DFT results

formula & symmetry & system & lab value & theory & volume [Å³ per atom] \\
\hline
Mo3Ti & #65 & - & - & DFT-PBE & 15.9 \\
hexagonal Na3Sb & P63/mmc & -2% biaxial strain in the (0001) plane & unstrained Na3Sb (P63/mmc): volume 29.48 Å³/atom (diffraction) & rSCAN & 28.4 \\
PdS & #131 & - & PdS (P42/m): volume 17.07 Å³/atom (diffraction) & PET-OMAD-S (machine-learned potential) & 18.3 \\
θ-TaN & P-6m2 & +4.5% uniaxial strain along [0001] & unstrained TaN (P-6m2): volume 10.78 Å³/atom (diffraction) & DFT-PBEsol & 10.9 \\
BaRh2 & Fd-3m & - & - & MACE-MPA-0 (machine-learned potential) & 20.8 \\
AgLi3 & #221 & - & - & PET-OMAD-S (machine-learned potential) & 16.4 \\
normal spinel Al2MgO4 & - & -3% biaxial strain in the (001) plane & unstrained Al2MgO4 (Fd-3m): volume 9.45 Å³/atom (diffraction) & DFT-PBEsol & 9.2 \\
AgCuBr2 & #123 & - & - & DFT-r2SCAN & 21.9 \\